First-principles data

Crystal; Symmetry; System; Functional; Remark; Bulk modulus [GPa]; measured
GaAs; P6₃/mmc; -; PBEsol; -; 82; GaAs (zincblende, F-43m): bulk modulus = 75.5 GPa (300 K)
ordered Mg₀.₅Zn₀.₅Se; P4/mmm; -; PET-OMAD-S (machine-learned potential); -; 70; -
YAlO3; Imma; -; PBEsol+D3(BJ)-ATM; -; 207; YAlO3 (Pnma): bulk modulus = 192 GPa (isothermal equation of state from diffraction to 8.8 GPa)
CsCl-type TiRu; -; -; PBE; -; 215; -
In₅ScN₆; R3; -; GFN1-xTB (tight binding); -; 79; -
CGeSi₄; Imm2; -; GFN1-xTB (tight binding); -; 111; -
PbCdS₂; P4/mmm; in the unit cell of SnCdS₂; MACE-MPA-0 (machine-learned potential); -; 69; -
ordered In₀.₄Ga₀.₂Al₀.₄P; Cm; -; PET-OMAD-S (machine-learned potential); -; 74; -
CaMg₂Sb₂; P3̄m1; in the unit cell of CaMg₂Bi₂; PBEsol; -; 34; -
cubic HfO2; Fm-3m; -; LDA; -; 290; HfO2 (PbCl2 type, Pnma): bulk modulus = 340 GPa
Sc2OSeTe; P1; -; MACE-MPA-0 (machine-learned potential); -; 46; -
ordered ZnSe₀.₇₅Te₀.₂₅; Pmm2; -; PET-MAD-S 1.6 (machine-learned potential); -; 56; -
Ga2AlAs3; P3m1; -; PBEsol+D3; -; 73; -
Zn₃S₂Se; C222; -; PBE+D3(BJ); -; 80; -
MoTi₂N₃; P3̄m1; -; PBE; -; 296; -
Hf₂CoPtSi₄; Pm; -; MACE-MPA-0 (machine-learned potential); doubtful: it relaxed to a cell whose proportions differ from the given one's by over 8%; 131; -
ordered Sc₀.₇₅Al₀.₂₅N; Pm; in the unit cell of In₃AlN₄; r2SCAN; -; 124; -
Ga3PAsSb; Imm2; -; r2SCAN+D3(BJ); -; 71; -
ordered In₀.₅Sc₀.₂₅Al₀.₂₅N; P3m1; -; PET-MAD-S 1.6 (machine-learned potential); -; 151; -
rock-salt PbTe; Fm3̄m; -; MS2; -; 44; bulk modulus = 41.3 GPa (cubic, from single-crystal elastic constants)
NbWB4; P-6m2; -; PET-OMat-S (machine-learned potential); -; 290; -
defect chalcopyrite CdGa₂Te₄; -; -; PBE+D3; -; 28; -
ordered Cd₀.₅Hg₀.₅Te; P3m1; -; PET-OMAD-S (machine-learned potential); -; 39; -
HfPt₃Te₈; C2/m; -; r2SCAN+rVV10; doubtful: it relaxed to a cell whose proportions differ from the given one's by over 8%; 31; -
InGa4As5; I-4; -; PET-OMat-S+D3(BJ) (machine-learned potential); -; 62; -
ScCd; Pm3̄m; in the unit cell of ScAg; PBE; -; 99; -
ordered MgGe₀.₅Si₀.₅O₃; R3; -; SevenNet-0 (machine-learned potential); -; 176; -
Ni₂NF; P4̄m2; -; PET-OMAD-S (machine-learned potential); -; 140; -
ZnSiN2; R3m; -; PET-MAD-S 1.6 (machine-learned potential); -; 186; -
TiWCoAl₅; P4/mmm; -; PBE; -; 139; -
Li2ScYS4; C2/m; -; MACE-MPA-0 (machine-learned potential); -; 47; -
B2 CoAl; -; -; PET-OMat-S (machine-learned potential); -; 176; bulk modulus = 162 GPa